First-principles data

lead bismuth oxide (PbBi$_2$O$_4$) (R$\bar{3}$m, #166)
functional: rVV10
enthalpy of formation: -1.24 eV atom⁻¹

Ti-Ta-W-Mo compound TiTaW$_2$Mo$_4$ (P4/mmm, #123)
functional: rSCAN
remark: doubtful: it includes the strain energy of another functional's geometry
enthalpy of formation: -0.13 eV atom⁻¹

As$_5$BGa$_4$ (I$\bar{4}$m2, #119)
functional: PBEsol
cell volume per atom: 20.7 Å^3/atom

V-Rh-Au compound V$_4$RhAu$_3$ (I4/mmm, #139), lattice fixed to that of Ta$_4$RhAu$_3$
functional: HSE06
net magnetization: 1.24 μ_B/atom

GeHf$_2$SiTa$_2$ (P4mm, #99)
functional: r2SCAN
cell volume per atom: 17.6 Å^3/atom

BeLi$_2$Se$_4$Si (I$\bar{4}$, #82)
functional: PBEsol
K$_0$: 43 GPa

rhombohedral CsIrS₂ (R3m, #160)
functional: PBEsol
minimum optical phonon frequency ω$_{min}$ at the Γ point (imaginary modes negative): 67.58 1/cm
⟨ε$_∞$⟩: 9.535
directionally averaged long-wavelength refractive index: 3.088

indium gallium aluminum nitride (InGa$_3$AlN$_5$) (R3m, #160), under biaxial strain of -0.8% in the (0001) plane
functional: r2SCAN
strain energy: 1.977 meV per atom
⟨σ$_∥$⟩ (tension positive): -3.346 GPa

SrAg2S2 (P-3m1)
functional: GW (G0W0@r²SCAN)
computed lowest direct bandgap: 1.861 eV

Mo$_4$SSe$_5$Te$_2$ (P1, #1)
functional: LDA
directionally averaged hole effective mass (harmonic mean): 1.066 m_0

1T-SnSe2 (P-3m1)
functional: r²SCAN+rVV10
cell volume per atom: 26.3 Å^3/atom
experimental value: volume = 25.73 Å³/atom (diffraction)

rubidium chromium sulfide (RbCrS$_2$) (R3m, #160)
functional: r2SCAN
cell volume per atom: 21.7 Å^3/atom

TiO2-II (Pbcn), +1.2% uniaxial strain along [010]
functional: r2SCAN
remark: without LO-TO splitting
top zone-centre optical mode: 820 1/cm
experimental value: unstrained TiO2 (rutile, P42/mnm): highest zone-centre phonon = 826 cm⁻¹ (B2g, highest Raman-active mode)

KMgBi (P4/nmm)
functional: PBEsol0
computed band gap E$_g$: 1.58 eV
experimental value: band gap = 0.02 eV (single crystal, 5.2 K, scanning tunnelling spectroscopy)

scandium tantalum phosphide (ScTaP$_2$) (R$\bar{3}$m, #166)
functional: PBEsol
K$_0$: 146 GPa

AlAsGa$_2$P$_2$ (I$\bar{4}$m2, #119), at a pressure of 2 GPa
functional: B3PW91
computed band gap E$_g$: 2.54 eV

Cd3GeN (Pm-3m)
functional: PET-MAD-S 1.6 (machine-learned potential)
cell volume per atom: 18.5 Å^3/atom

Ba$_2$CuFO$_2$ (R$\bar{3}$m, #166), under biaxial strain of +1% in the (0001) plane
functional: r2SCAN
strain perpendicular to the (0001) plane: -1.794 %

LaPd2GeSi (I4mm), on the lattice of LaCu2GeSi
functional: SevenNet-l3i5 (machine-learned potential)
minimum optical phonon frequency ω$_{min}$ at the Γ point (imaginary modes negative): 98.19 1/cm

ScZr4TiSi4 (P4/m)
functional: HSE06
density of states N(E) averaged over approximately E$_F$ ± 0.2 eV: 0.644 states/eV per atom

chalcopyrite copper indium telluride, under biaxial strain of -1.5% in the (110) plane
functional: BEEF-vdW
remark: without LO-TO splitting
top zone-centre optical mode: 161 1/cm

F$_3$O$_4$SbSn$_3$ (R3, #146)
functional: vdW-DF2
electron effective mass m*: 2.14 m_0

RhAsTe (P213)
functional: PBEsol
K$_0$: 138 GPa

WC-type molybdenum mononitride, [11$\bar{2}$0], [0001] shear strain component = +1.2%
functional: HSE06
remark: without LO-TO splitting
top zone-centre optical mode: 535 1/cm